Simulation summary

* chalcopyrite BeGeAs2: GW (G0W0 from HSE06) calculated energy gap 1.66 eV
* Ga2Al4O9 [C2/m]: r2SCAN meta-GGA shear modulus μ 101 GPa, Young's modulus of elasticity 259 GPa
* Li2Sr2Nb3O10 [I4/mmm], (101) surface: r2SCAN meta-GGA γ_surf 1.05 J/m²
* CaZn2N2 [P-3m1]: diffusion Monte Carlo on cohesion (with LDA's fixed nodes) atomisation energy per atom calculated with diffusion QMC 3.33 eV/atom
* BaB2Se4 [Cccm]: r2SCAN+rVV10 calculated energy gap 1.88 eV
* KInSe2 (301) surface [I4/mcm]: r2SCAN+rVV10 γ_surf 0.45 J/m²
* C3H5NS2 [P-1]: HSE06 hybrid DFT calculated minimum vertical gap between the valence and conduction bands 3.82 eV
* GaRuO4 [P21/c], u: 3.4, j: 0.41, double counting: following, bands: r2scan, kelvin: 400: r2SCAN+DMFT at 400 K with U = 3.4 eV and J = 0.41 eV magnetic-ion share of the DMFT DOS at the gap edge where that share is smaller (0 if gapless or if a wide band sets the gap) 0.00 %
* Co21Ga2B6 [Fm-3m]: r2SCAN+DMFT at 600 K with a fixed double counting magnetic-ion share of the DMFT DOS at the gap edge where that share is smaller (0 if gapless or if a wide band sets the gap) 0.00 %, DMFT lasting moment m averaged over the Co sites 0.32 μB
* chromium jarosite (KCr3(SO4)2(OH)6): r2SCAN+U mass density 3.12 g cm⁻³, energy above the convex hull of competing phases -24 meV/atom
* Sc3Ni2Zn3 (010) surface [Cmcm], spin-paired calculation: r2SCAN meta-GGA electron work function 3.27 eV
* V3Mn4Al [Pmmm]: r2SCAN meta-GGA mass density 6.12 g cm⁻³, energy above the convex hull of competing phases 3 meV/atom, E_coh per atom 4.10 eV/atom, DOS at E_F 0.35 per eV per atom
* ordered In0.75Al0.25P [I-42m]: HSE06 hybrid DFT calculated minimum vertical gap between the valence and conduction bands 1.99 eV, calculated energy gap including spin-orbit interaction 1.95 eV [measured: In0.75Al0.25P (alloy, P63mc): band gap 2.05 eV (nanostructure, 300 K, cathodoluminescence)]
* Fe2Co3Al (110) surface [Cmmm]: r2SCAN meta-GGA γ_surf 2.81 J/m²
* HgNO3 [P21]: G0W0 from r2SCAN (with r2SCAN's spin-orbit coupling added) calculated minimum direct band gap (G0W0+SOC) 5.22 eV, calculated G0W0+SOC direct–fundamental gap difference 0.00 eV
* FeAlSi2 [Cmce]: r2SCAN meta-GGA shear modulus μ 54 GPa, Young's modulus of elasticity 146 GPa